At the DFT-LDA level, La2YCu3O6 (C2/m) (+3% biaxial strain in the (001) plane) shows a hole mass (harmonic mean over directions) of 1.656 m_e.
According to MN12-SX, monoclinic Pb₆S₂SeTe₃ (C2/m, #12) ((001) biaxial strain, ε = +1.5%) has a theoretical band gap of 1.27 eV.
At the BEEF-vdW level, hexagonal Na₃Ba₃As₂Bi (P6̄2m, #189) shows an electron effective mass of 0.10 electron masses.
At the r2SCAN+rVV10 level, C24H28N2O4 (C2/c) shows a volume of 8.9 Å³ per atom. In the lab, it shows a volume of 9.47 Å³/atom (173 K, diffraction).
According to HSE, monoclinic K₂PdCu₂Cl₈ (C2/m, #12) has a theoretical band gap of 2.21 eV.
According to DFT-LDA, tetragonal NaZnBi (P4/nmm, #129) has a theoretical band gap of 0.00 eV.
According to SOGGA, monoclinic HfZrMoN₂ (Cm, #8) has a volume of 12.7 Å³ per atom.
According to r2SCAN0, tetragonal Bi₂O₂Se (I4/mmm, #139) ([100] axis strained uniaxially by +0.75%) has a theoretical band gap of 1.99 eV.
At the GGA-PBEsol level, tetragonal MnFe₅Ga₂ (I4/mmm, #139) shows a formation energy of -0.05 eV per atom.
At the HSE level, tetragonal LaRhIn₄Si₂ (P4/mmm, #123) shows a volume of 22.1 Å³ per atom.
At the GGA-PBEsol level, Mg3Hg2Te5 (I-4m2) shows a hole mass (harmonic mean over directions) of 0.237 m_e, a shear modulus (Hill average) of 12.51 GPa, a Young's modulus (Hill average) of 33.86 GPa, an elastic constant C11 of 60.15 GPa and an elastic constant C12 of 23.22 GPa.
At the rVV10 level, triclinic C₃H₅N₉ (P1̄, #2) (P = 1.5 GPa) shows a theoretical band gap of 2.93 eV.